Calculated properties

Compound  Space group  Case  Method  Remark  Highest optical phonon frequency at Γ [cm⁻¹]  measured
AlInP₂  R3m  on the lattice of GaAlP2  PBEsol  without LO-TO splitting  484  -
TiGeO₄  F4̄3m  -  r2SCAN  without LO-TO splitting  1042  -
Ti₂SrBaO₆  Fm3̄m  -1.5% uniaxial strain along [111]  PBEsol  without LO-TO splitting  798  -
PtMoTi₂  Fm3̄m  -  EAM (force field)  without LO-TO splitting  230  -
Ta₂ScLaO₈  Cm  -  MACE-MPA-0 (machine-learned potential)  without LO-TO splitting  876  -
B1 AlN  -  -0.8% biaxial strain in the (111) plane  PBE+D4  without LO-TO splitting  497  AlN (F-43m): highest zone-centre phonon = 646 cm⁻¹ (film, infrared spectroscopic ellipsometry)
PdZrSi₂  P4/mmm  -  PET-OMat-S (machine-learned potential)  without LO-TO splitting  331  -
FeMn  P6̄m2  -  r2SCAN  without LO-TO splitting  253  -